Q: What does r2SCANh give for Te substituting for Ti in TiS2 in I41/amd (1 in 8)?
A: The calculated widest DOS gap near the Fermi level E_F is 0.442 eV and the calculated energy gap between occupied and unoccupied states is 0.442 eV.
Experiment gives undoped TiS2 (CdI2 type, P-3m1) a band gap of 0.3 eV (single crystal).

Task: estimate the HSE06 result for Vac(Bi)^× (site 2 of 2) in RuAgBi2O6 in R3 (30-atom cell).
Answer: calculated widest DOS gap near the Fermi level E_F 0.208 eV, calculated energy gap between occupied and unoccupied states 0.077 eV, total magnetic moment per cell 6 μB and largest single-site spin moment (m_max) 1.635 μB

Q: What does HSEsol give for Na(Ca) (4-fold site) in Ca3SnF2 in Cmcm (1 in 12)?
A: The calculated widest DOS gap near the Fermi level E_F is 1.265 eV, the calculated energy gap between occupied and unoccupied states is 0.000 eV, the total magnetic moment per cell is 1 μB and the largest single-site spin moment (m_max) is 0.194 μB.

Task: estimate the rev-vdW-DF2 result for As(S)^× in As2SSe2 in R-3m (35-atom cell).
Answer: calculated widest DOS gap near the Fermi level E_F 0.372 eV and calculated energy gap between occupied and unoccupied states 0.000 eV
As measured, undoped As2SSe2 (amorphous) has an optical gap of 1.94 eV.

Q: What does HSE12 give for Vac(Sn)^× in Rb2CdSn in Cmcm (32-atom cell) (remark: doubtful)?
A: The calculated widest DOS gap near the Fermi level E_F is 0.346 eV and the total magnetic moment per cell is 0.000 μB.

Task: estimate the DD-RSH-CAM result for O(i)^× in KZrF5 in Immm (28-atom cell).
Answer: calculated widest DOS gap near the Fermi level E_F 12.02 eV and calculated energy gap between occupied and unoccupied states 12.02 eV

Task: estimate the PBEsol result for Na2CdGeSe4 in I-4.
Answer: calculated widest DOS gap near the Fermi level E_F 1.492 eV and calculated energy gap between occupied and unoccupied states 1.492 eV

Task: estimate the HISS result for B(Al) (site 2 of 4) in In3GaAl4P8 in P3m1 (1 in 12).
Answer: calculated widest DOS gap near the Fermi level E_F 1.921 eV and calculated energy gap between occupied and unoccupied states 1.921 eV

Q: What does HSE06 give for a sheet of zinc dibromide?
A: The calculated widest DOS gap near the Fermi level E_F is 4.862 eV and the calculated energy gap between occupied and unoccupied states is 4.862 eV.

Task: estimate the TPSS result for LuTlS2 in R-3m.
Answer: calculated widest DOS gap near the Fermi level E_F 1.204 eV and calculated energy gap between occupied and unoccupied states 1.204 eV

Q: What does r²SCAN give for Ir substituting for V in YVO4 in I41/amd (16.7% Ir) (remark: doubtful)?
A: The calculated widest DOS gap near the Fermi level E_F is 1.664 eV.
Experiment gives undoped YVO4 (zircon, I41/amd) a band gap of 3.8 eV (single crystal, optical absorption and reflectance).

Q: What does SOGGA give for YAP (yttrium orthoaluminate)?
A: The calculated widest DOS gap near the Fermi level E_F is 5.582 eV and the calculated energy gap between occupied and unoccupied states is 5.582 eV.

Task: estimate the HSE06 result for Cd2Zn2S3Se in R3m.
Answer: calculated widest DOS gap near the Fermi level E_F 2.203 eV and calculated energy gap between occupied and unoccupied states 2.203 eV

Task: estimate the HSE06 result for NaCr5Se8 in C2/m.
Answer: calculated widest DOS gap near the Fermi level E_F 0.802 eV, calculated energy gap between occupied and unoccupied states 0.802 eV and largest single-site spin moment (m_max) 3.171 μB

Q: What does HSE06 give for Vac(As)^× (site 2 of 3) in In6P2As3Sb in C2 (36-atom cell)?
A: The calculated widest DOS gap near the Fermi level E_F is 0.622 eV and the calculated energy gap between occupied and unoccupied states is 0.000 eV.

Q: What does GW (G0W0@r2SCAN) give for N substituting for O (site 1 of 3) in SrNb2O6 in C2/m (1 in 18) (remark: doubtful)?
A: The calculated widest DOS gap near the Fermi level E_F is 2.420 eV.
Experimentally, undoped SrNb2O6 (P21/c) has a band gap of 4.18 eV (powder, UV-vis diffuse reflectance absorption edge).

Q: What does HSE06 give for Si(P) (next to 1 Al, 1 Ga and 2 In) in In3Ga3Al2P8 in Pmm2 (1 in 16)?
A: The calculated widest DOS gap near the Fermi level E_F is 1.469 eV and the calculated energy gap between occupied and unoccupied states is 0.000 eV.

Q: What does r²SCAN give for Ag(Se)^× in SrScAgSeTe2 in Cmcm (36-atom cell)?
A: The calculated widest DOS gap near the Fermi level E_F is 1.087 eV and the calculated energy gap between occupied and unoccupied states is 0.000 eV.

Q: What does LC-ωPBE give for Sn(i)^× in Pb6Sn2Se7Te in Pm (32-atom cell) (remark: doubtful)?
A: The calculated widest DOS gap near the Fermi level E_F is 4.471 eV and the calculated energy gap between occupied and unoccupied states is 4.471 eV.

Task: estimate the r²SCAN result for Y2MnAsO8 in I-4m2.
Answer: calculated widest DOS gap near the Fermi level E_F 1.520 eV and calculated energy gap between occupied and unoccupied states 1.520 eV

Q: What does HSE06 give for Th2N2S in P-3m1?
A: The calculated widest DOS gap near the Fermi level E_F is 2.454 eV and the calculated energy gap between occupied and unoccupied states is 2.454 eV.

Task: estimate the HSE06 result for F(O) (next to 2 Ni and 1 Te) in NiTeO4 in P2_1/c (1 in 24) (remark: doubtful).
Answer: calculated widest DOS gap near the Fermi level E_F 0.799 eV

Task: estimate the LDA result for Bi(Ge) in a sheet of Ge2AlTaO6 (1 in 6).
Answer: calculated widest DOS gap near the Fermi level E_F 2.224 eV and calculated energy gap between occupied and unoccupied states 0.201 eV

Task: estimate the PBE0 result for Mo substituting for W in WO3 in Pbcm (1 in 8).
Answer: calculated widest DOS gap near the Fermi level E_F 3.395 eV and calculated energy gap between occupied and unoccupied states 3.395 eV
In the lab, WO3 (P21/c) shows a band gap of 2.8 eV (n-type).